First-principles data

When the (100) surface of SrCuPtGe2 (I-4m2) (12.9 Å film) is calculated with HISS, the work function φ is 3.7 eV.
When Mg6STe3Se2 (C2/m) is calculated with DFT (PBEsol), the transverse acoustic velocity v_T in polycrystalline form is 2.901 km s⁻¹ and the Debye temperature from elastic wave velocities is 338.6 K.
We ran r2SCAN+D3(BJ) on orthorhombic lanthanum vanadite (remark: not the ground state) and found that its maximum site-projected spin moment is 1.591 μB. In the lab, it shows an ordered moment of 1.3 μB (distorted perovskite, for V, neutron scattering).
We ran rev-vdW-DF2 on Ba2Pt5Au5 (Pmmm) and found that its density of states within about 0.4 eV of the Fermi energy is 0.497 states/eV per atom.
We ran rev-vdW-DF2 on the point defect Mg(Hf) in monoclinic hafnia (dopant: Mg, 12.5%) and found that its cell spin magnetic moment is 2 μB and its maximum site-projected spin moment is 0.437 μB.
When the β-TaNO (110) surface (7.0 Å slab) is calculated with DFT (PBEsol), the EA is 3.7 eV.
When the Sc3Se2S (001) surface (Immm) (22.8 Å slab) is calculated with HISS, the density of states within about 0.2 eV of the Fermi energy is 0.356 states/eV per atom.
We ran r2SCAN+rVV10 on Pd substituting for Rh in RhPtGe (F-43m) (1 in 8) and found that its ΔE_sub is 0.0 eV.
We ran DFT (r2SCAN) on the Al2GeTe (110) surface (I-42d) (6.3 Å slab) and found that its ionization potential (IP) is 5.1 eV.
We ran r2SCAN+SOC on SrMg8Ir4 (I4/mmm) and found that its density of states within about 0.4 eV of the Fermi energy is 0.568 states/eV per atom.
When Ta5W2 (R-3m) is calculated with PET-OMAD-S (machine-learned potential), the second-order elastic constant C44 is 40.90 GPa, the ν_H is 0.402, the longitudinal sound speed in the polycrystalline material is 3.801 km s⁻¹, the transverse acoustic velocity v_T in polycrystalline form is 1.541 km s⁻¹ and the Debye temperature from elastic wave velocities is 202.0 K.
When the neutral point defect Li(i) in Ba2SnTe3 (P-3m1) (24-atom host supercell, chemical potentials taken from the elemental phases) is calculated with SCAN (remark: doubtful: it includes the strain energy of another functional's geometry), the ΔE_f is -0.1 eV.
We ran SG4 on the Ba2MgAu6Si (11-20) surface (R-3m) (13.5 Å slab) (remark: doubtful: it includes the strain energy of another functional's geometry) and found that its surface energy γ is 0.7 J m⁻².
We ran BLYP on the neutral point defect B(Ru) in LaRuCoB2 (I-4m2) (supercell of 25 atoms) and found that its density of states within about 0.4 eV of the Fermi energy is 0.543 states/eV per atom.
When Mg4HfAg5 (P4/mmm) is calculated with mBEEF (remark: doubtful: it includes the strain energy of another functional's geometry), the formation energy is -0.3 eV atom⁻¹.
When SrPdIn4 (Cmcm) is calculated with DFT (PBEsol), the atomic volume is 24 Å^3/atom.